{"formula": "NiSnF₆", "sg": "R3̄", "case": "P = 10 GPa", "xc": "r2SCAN+rVV10", "atomic volume [Å³/atom]": 10.8, "lab value": "NiSnF6 (R-3) at ambient pressure: volume 13.18 Å³/atom (diffraction)"}
{"formula": "SrAuZnGa", "sg": "R3m", "xc": "BEEF-vdW", "average DOS within approximately ±0.2 eV of the Fermi level [states/eV per atom]": 0.548, "Fermi-surface average of v_F [10⁵ m/s]": 5.555}
{"formula": "Mo2Co3Ag", "sg": "P-6m2", "case": "on the lattice of Mo2Co3Ni", "xc": "GGA-PBEsol", "average DOS within approximately ±0.2 eV of the Fermi level [states/eV per atom]": 0.901}
{"formula": "Na₂ClBr", "sg": "P4̄m2", "xc": "HSE", "highest zone-center phonon frequency of the computed cell [cm⁻¹]": 196.8}
{"formula": "Ti₂PtPdGa₂", "sg": "P6̄m2", "case": "P = 12 GPa", "xc": "N12", "wavenumber of the lowest-lying optical phonon at the Brillouin zone centre (negative if imaginary) [cm⁻¹]": 66.95}
{"formula": "TiTa₃V₂N₆", "sg": "R32", "xc": "PBEsol+DMFT", "largest lasting magnetic moment of any d shell in the paramagnetic regime [μB]": 0.255, "highest instantaneous on-site magnetic moment of the d electrons [μB]": 1.731, "ratio of the quasiparticle effective mass to the band mass": 1.219}
{"formula": "TaNbTi₂C₂", "sg": "P3m1", "xc": "GGA-PBEsol", "remark": "without LO-TO splitting", "highest phonon wavenumber at q = 0 (without LO–TO splitting) [cm⁻¹]": 642}
{"formula": "Ti₂TaBi", "sg": "P4/mmm", "xc": "HSE", "wavenumber of the lowest-lying optical phonon at the Brillouin zone centre (negative if imaginary) [cm⁻¹]": 103.0}
{"formula": "ZnCdAl₄O₈", "sg": "C2/m", "xc": "GGA-PBEsol", "remark": "doubtful", "harmonic average of the effective mass of holes over crystal directions [m₀]": 1.685}
{"formula": "InAlGa₂As₄", "sg": "Amm2", "xc": "mBEEF", "formation energy referenced to the Amm2 phases of InAl₃As₄ and InGa₃As₄ [meV per atom]": 3.095}
{"formula": "Cu₃ZnO₄", "sg": "P4̄3m", "xc": "MACE-MPA-0 (machine-learned potential)", "Hill-averaged shear modulus G_H [GPa]": 12.64, "Young's modulus (Voigt–Reuss–Hill average) [GPa]": 36.69, "C11 [GPa]": 128.2, "C12 [GPa]": 124.9, "C44 [GPa]": 34.47, "highest zone-center phonon frequency of the computed cell [cm⁻¹]": 428.2}
{"formula": "NiAlGe", "sg": "F4̄3m", "case": "uniaxially strained by +0.8% along [110]", "xc": "GGA-PBEsol", "wavenumber of the lowest-lying optical phonon at the Brillouin zone centre (negative if imaginary) [cm⁻¹]": 209.1}
{"formula": "YNiSb", "sg": "P6₃/mmc", "case": "constrained to the YNiAs lattice", "xc": "GGA-PBEsol", "average DOS within approximately ±0.2 eV of the Fermi level [states/eV per atom]": 0.466, "maximum atom-resolved spin moment [μB]": 0.000}
{"formula": "CaBiAsO₆", "sg": "P312", "case": "biaxial ε_∥ = -1%, (112̄0) plane", "xc": "GGA-PBEsol", "E_strain [meV per atom]": 1.330, "mean in-plane stress σ_∥ (positive = tensile) [GPa]": -1.647}
{"formula": "r-BN", "case": "P = 4.5 GPa", "xc": "sX-LDA", "calculated smallest direct gap [eV]": 5.947, "lab value": "BN (hexagonal (h-BN), P63/mmc): smallest direct gap 6.4 eV (film, 300 K, photocurrent spectroscopy)"}
{"formula": "WAlO4", "sg": "P21/c", "xc": "LDA", "average DOS within approximately ±0.4 eV of the Fermi level [states/eV per atom]": 0.472}
{"formula": "Ca₂Mn₄N₂AsP", "sg": "Amm2", "xc": "HSE", "remark": "not the ground state", "magnetic moment [μB per atom]": 1.12}
{"formula": "BaMgO₂", "sg": "Cmcm", "xc": "TASK", "effective mass of electrons [m₀]": 0.56}
{"formula": "GaAlAsSb", "sg": "R3m", "case": "+3% shear strain between [11-20] and [0001]", "xc": "r²SCAN", "mean nearest-neighbour distance [Å]": 2.520, "minimum first-shell coordination distance d_min of Sb [Å]": 2.592, "distance from Sb to its farthest first-shell neighbor [Å]": 2.671}
{"formula": "MgCuIn", "sg": "F4̄3m", "xc": "LAK", "ΔE_f [eV per atom]": -0.05}
{"formula": "SrCaYAgSe₄", "sg": "P2/m", "xc": "SevenNet-l3i5 (machine-learned potential)", "atomic volume [Å³/atom]": 26.7}
{"formula": "Zr₂PtPdAl₂", "sg": "P6̄m2", "xc": "r²SCAN", "bulk resistivity × MFP, basal plane [10⁻¹⁶ Ω m²]": 22.78, "product of resistivity and electron mean free path along the c direction [10⁻¹⁶ Ω m²]": 5.157, "ν (Hill average)": 0.346, "longitudinal sound velocity v_l (polycrystalline) [km/s]": 4.893, "v_t (polycrystal) [km/s]": 2.373, "Debye temperature from elastic wave velocities [K]": 307.4}
{"formula": "Hf2InB2", "sg": "Cmmm", "xc": "PET-MAD-S 1.6 (machine-learned potential)", "remark": "doubtful: it relaxed to a cell whose proportions differ from the given one's by over 8%", "wavenumber of the lowest-lying optical phonon at the Brillouin zone centre (negative if imaginary) [cm⁻¹]": 64.92}
{"formula": "B19 TiPt", "sg": "Pmma", "xc": "PBEsol+DMFT", "largest lasting magnetic moment of any d shell in the paramagnetic regime [μB]": 0.221, "highest instantaneous on-site magnetic moment of the d electrons [μB]": 1.615, "ratio of the quasiparticle effective mass to the band mass": 1.204}